First-principles data

## BaMg2Bi2 (space group P-3m1)
GW (G₀W₀@r2SCAN) results
computed E$_{gap}$: 1.4 eV

## NaWO$_{2}$(PO$_{4}$) (space group P2$_{1}$/c, no. 14)
hybrid DFT (HSE06) results
computed E$_{gap}$: 5.1 eV

## Cs$_{2}$IBr$_{8}$ (space group P-1, no. 2)
r2SCAN+rVV10 results
computed E$_{gap}$: 0.0 eV

## CaCu2Sn (space group P63/mmc)
hybrid DFT (HSE06) results
computed E$_{gap}$: 0.0 eV

## NaTlPb$_{2}$Se$_{4}$ (space group P2/m, no. 10)
r2SCAN+rVV10 results
computed E$_{gap}$: 0.0 eV

## sodium yttrium double carbonate (space group C2/c, no. 15)
hybrid DFT (HSE06) results
computed E$_{gap}$: 6.1 eV

## Li2MgSnCl6 (space group R3)
hybrid DFT (HSE06) results
computed E$_{gap}$: 4.5 eV

## CaScIn$_{2}$ (space group Fm-3m, no. 225)
DFT (r2SCAN) results
computed E$_{gap}$: 0.0 eV

## NbNi$_{2}$S$_{3}$ (space group P2$_{1}$/m, no. 11)
r2SCAN+rVV10 results
computed E$_{gap}$: 0.0 eV

## K$_{2}$OsO$_{2}$Cl$_{4}$ (space group I4/mmm, no. 139)
hybrid DFT (HSE06) results
computed E$_{gap}$: 3.3 eV

## RbNTeO3F4 (space group P-1)
hybrid DFT (HSE06) results
computed E$_{gap}$: 5.4 eV

## C$_{14}$H$_{20}$Cl$_{2}$N$_{4}$O$_{4}$ (space group P-1, no. 2)
r2SCAN+rVV10 results
computed E$_{gap}$: 2.9 eV

## In2SeS2 (space group P-3m1)
hybrid DFT (HSE06) results
computed E$_{gap}$: 1.1 eV

## YCu$_{2}$AlGe (space group I4mm, no. 107)
DFT (r2SCAN) results
computed E$_{gap}$: 0.0 eV

## Rb$_{2}$AgYCl$_{6}$ (space group P2$_{1}$/c, no. 14)
hybrid DFT (HSE06) results
computed E$_{gap}$: 5.3 eV

## Ag$_{3}$CrS$_{4}$ (space group I-42m, no. 121)
hybrid DFT (HSE06) results
computed E$_{gap}$: 0.0 eV

## C15H20N2O (space group Cc)
hybrid DFT (HSE06) results
computed E$_{gap}$: 4.3 eV

## InSnBr$_{3}$ (space group R-3, no. 148)
hybrid DFT (HSE06) results
computed E$_{gap}$: 2.9 eV

## C$_{17}$H$_{15}$IO$_{2}$S (space group P-1, no. 2)
r2SCAN+rVV10 results
computed E$_{gap}$: 2.9 eV

## Y$_{3}$Te$_{2}$ (space group R-3m, no. 166)
hybrid DFT (HSE06) results
computed E$_{gap}$: 0.0 eV

## LiCaN (space group Pnma, no. 62)
hybrid DFT (HSE06) results
computed E$_{gap}$: 2.4 eV

## GdSbS (space group P4/nmm, no. 129)
DFT (r2SCAN) results
computed E$_{gap}$: 0.0 eV

## Er(SeO$_{3}$)Cl (space group Pnma, no. 62)
hybrid DFT (HSE06) results
remark: 4f levels left out
computed E$_{gap}$: 6.0 eV

## CsCaPuBr6 (space group P-31c)
hybrid DFT (HSE06) results
computed E$_{gap}$: 3.5 eV

## La$_{5}$AcN$_{6}$ (space group C2/m, no. 12)
DFT (r2SCAN) results
computed E$_{gap}$: 0.1 eV

## NaLi$_{6}$IrO$_{6}$ (space group C2/m, no. 12)
hybrid DFT (HSE06) results
computed E$_{gap}$: 1.7 eV

## C$_{16}$H$_{12}$N$_{6}$O$_{6}$ (space group P2$_{1}$/c, no. 14)
r2SCAN+rVV10 results
computed E$_{gap}$: 1.6 eV

## cubic antiperovskite Sr$_{3}$SiO (space group Pm-3m, no. 221)
r2SCAN+rVV10 results
computed E$_{gap}$: 0.0 eV
observed: Sr3SiO (Pnma): band gap 0.84 eV (powder, diffuse reflectance)

## Cs$_{3}$RbCr$_{2}$Br$_{9}$ (space group P-3m1, no. 164)
r2SCAN+U+rVV10 results
computed E$_{gap}$: 0.2 eV

## TaNb2W3Mo6 (space group Immm)
DFT (r2SCAN) results
computed E$_{gap}$: 0.0 eV

## MnCrVS$_{4}$ (space group Cm, no. 8)
DFT (r2SCAN) results
computed E$_{gap}$: 0.0 eV

## VOI$_{2}$ (space group Immm, no. 71)
hybrid DFT (HSE06) results
computed E$_{gap}$: 0.0 eV